Task: estimate the PBEsol result for beta-Ge$_3$N$_4$ (space group No. 176).
Answer: theoretical E$_g$ 2.12 eV

Q: What does PET-OMAD-S (machine-learned potential) give for MgH$_2$WO$_5$ (space group No. 2)?
A: The volume is 11.9 Å³ per atom.

Q: What does LDA give for RuNi (space group C2/m)?
A: The volume is 11.7 Å³ per atom.

Task: estimate the HSE06 result for Al$_2$CTe(11$\bar{2}$0) surface (space group No. 160) (3.6 Å film).
Answer: E$_{vac}$ − E$_{VBM}$ 5.50 eV

Q: What does PBE give for the V$_{\mathrm{Zr}}^{×}$ defect (site 1 of 3) in Zr$_5$HfN$_6$ (space group No. 187) (36-atom cell)?
A: The average nearest-neighbor outward relaxation at the defect site is 0.125 Å and the max. displacement of host atoms is 0.141 Å.

Task: estimate the PBEsol result for Cu$_2$LaSi$_2$(100) surface (space group No. 139) (8.3 Å film) (remark: doubtful: it includes the strain energy of another functional's geometry).
Answer: specific surface energy 1.64 J/m2

Q: What does r2SCAN give for rock-salt NaBr(001) surface (6.0 Å film)?
A: The E$_{vac}$ − E$_{VBM}$ is 6.86 eV.

Task: estimate the PBE result for NiCu2Al (space group P3m1) (remark: without LO-TO splitting).
Answer: highest phonon wavenumber at q = 0 (without LO–TO splitting) 338 cm⁻¹

Q: What does optB86b-vdW give for a (010) slab of FeCo (about 8 Å thick ({110} on the underlying cubic axes), with Al for the outermost Fe)?
A: The work function Φ is 4.83 eV.

Task: estimate the rev-vdW-DF2 result for Ge$_7$C (space group No. 156).
Answer: D(E) averaged from about 0.4 eV below to about 0.4 eV above E$_F$ 0.131 states/eV per atom

In the lab, bulk Ga2O3 (α, corundum, R-3c) shows a band gap of 5.1 eV.
Task: estimate the HSE06@PBE result for the (0001) surface of α-Ga2O3 (space group R-3c) (9.0 Å film).
Answer: theoretical E$_g$ 4.67 eV

Q: What does rVV10 give for a 2D slab of PbBr$_2$ (space group No. 166) (1 layer)?
A: The energy of cleavage is 0.23 J/m2.

Task: estimate the PBE result for a Mg dopant on an Al site in ordered In₀.₅Ga₀.₂₅Al₀.₂₅N (space group Pm) (on 1 of 4 sublattice sites) (remark: doubtful).
Answer: cell spin magnetic moment 0.290 μ_B and largest atomic spin magnetic moment 0.028 μ_B

Q: What does PBEsol give for the (110) surface of Fe2CoNiB2 (space group Fmm2) (5.3 Å film)?
A: The theoretical E$_g$ is 0.00 eV.

Q: What does PET-OMat-S (machine-learned potential) give for AgAuNi$_2$(010) surface (space group No. 12) (8.3 Å film)?
A: The specific surface energy is 1.21 J/m2.

In the lab, InSe (layered, R3m) shows an electron affinity of 4.45 eV (few layers).
Q: What does PBE+D3(BJ) give for a sheet of γ-InSe (space group R3m) (2 layers)?
A: The E$_{vac}$ − E$_{CBM}$ is 4.59 eV.